{"compound": "wurtzite ZnTe", "space_group": "P63mc", "system": "Pd substituting for Zn, 1 in 18", "method": "DFT-PBEsol", "calculated maximum gap around the Fermi energy [eV]": 0.923, "calculated electronic gap between occupied and empty levels [eV]": 0.000, "measured": "ZnTe (P63mc): band gap 2.3 eV (nanostructure, micro-photoluminescence of single nanowires at room temperature)"}
{"compound": "Al5Cu4Rh", "system": "(110)-oriented film, about 9 Å thick ({310} on the underlying cubic axes), with Co for the outermost Cu", "method": "DFT-PBEsol", "remark": "doubtful", "net spin moment [μ_B/atom]": 0.01}
{"compound": "AlCo2Ru", "system": "(110)-oriented film, about 8 Å thick", "method": "DFT-PBEsol", "a [Å]": 4.083, "cell parameter along the b axis [Å]": 5.774, "average distance from each atom to its closest neighbor [Å]": 2.446, "thickness excluding van der Waals radii [Å]": 6.252}
{"compound": "ordered Ta0.5Nb0.5W0.5Mo0.5", "system": "(110)-oriented film, about 9 Å thick", "method": "DFT-r2SCAN", "work function Φ [eV]": 4.71}
{"compound": "rhombohedral Ga7P6Sb", "space_group": "R3m, rhombohedral", "system": "Sb_Ga (q = 0) center (site 4 of 7), 42-atom cell", "method": "CAM-B3LYP", "remark": "doubtful", "calculated maximum gap around the Fermi energy [eV]": 2.358}
{"compound": "orthorhombic SSn(010) surface", "space_group": "P2_12_12_1, orthorhombic", "system": "14.8 Å film", "method": "HISS", "calculated E_g^dir [eV]": 1.806, "measured": "bulk SSn (α, orthorhombic): smallest direct gap 1.3 eV"}
{"compound": "trigonal AgF6Ru", "space_group": "P-31c, trigonal", "system": "Co_Ru center, 1 in 6", "method": "r²SCAN+rVV10", "calculated maximum gap around the Fermi energy [eV]": 0.596, "calculated electronic gap between occupied and empty levels [eV]": 0.000}
{"compound": "monoclinic Ge4La3Pt2(010) surface", "space_group": "C2/m, monoclinic", "system": "6.5 Å film", "method": "r²SCAN+D3(BJ)-ATM", "work function Φ [eV]": 3.72}